When antiperovskite Ca3BiN is calculated with r²SCAN+rVV10, the E_form is -1.25 eV atom⁻¹.
We ran HSE06 hybrid DFT on LiScAl2O5 in Cmcm and found that its computed E_gap is 4.70 eV.
When LiH5TeO6 in P1 is calculated with r²SCAN+rVV10, the E_form is -1.21 eV atom⁻¹.
We ran r²SCAN+U on FeV(BO3)2 in R-3 and found that its V/N is 9.0 Å³/atom.
We ran HSE06 hybrid DFT on SbSeI (antimony selenoiodide) in R-3m and found that its computed lowest direct bandgap is 1.07 eV.
We ran r2SCAN meta-GGA on KBaSi4 in C222_1 and found that its E_form is -0.17 eV atom⁻¹.
When RbBF4 (rubidium tetrafluoroborate) in P4/n is calculated with r2SCAN meta-GGA, the E_form is -3.24 eV atom⁻¹. In experiments on RbBF4 (Pnma), the formation enthalpy is -1880 kJ/mol (298.15 K, National Bureau of Standards critical evaluation of thermochemical measurements).
When MgCl2·2H2O in C2/m is calculated with r²SCAN+D3, the magnetic moment is 0.00 Bohr magnetons per atom.
We ran r²SCAN+U on Co3Se4O10Cl2 in C2/m and found that its E_form is -1.03 eV atom⁻¹.
When K4Au2Te in Cmmm is calculated with HSE06 hybrid DFT, the computed lowest direct bandgap is 2.02 eV.
We ran HSE06 hybrid DFT on La2Mn2SiO7 in P-42_1m and found that its V/N is 14.3 Å³/atom.
We ran r2SCAN meta-GGA on Th2Pt3Si in P-1 and found that its E_form is -1.25 eV atom⁻¹.
When SmPd6In in P4/mmm is calculated with r2SCAN meta-GGA, the density is 11.12 g/cm³, the energy relative to the most stable decomposition products is 19 meV/atom and the electronic density of states at the Fermi level N(EF) is 0.53 per eV per atom.
We ran DFT (PBE) on YCoIrGa2 in P4/nmm and found that its density is 9.19 g/cm³, its energy relative to the most stable decomposition products is 66 meV/atom, its cohesive energy is 4.91 eV atom⁻¹ and its electronic density of states at the Fermi level N(EF) is 0.45 per eV per atom.
We ran r²SCAN+rVV10 on Mn2NBr in P4/mmm and found that its density is 4.89 g/cm³, its energy relative to the most stable decomposition products is 366 meV/atom and its cohesive energy is 3.79 eV atom⁻¹.
We ran r²SCAN0 on NaLi(BF4)2 in Ima2 and found that its E_form is -3.25 eV atom⁻¹.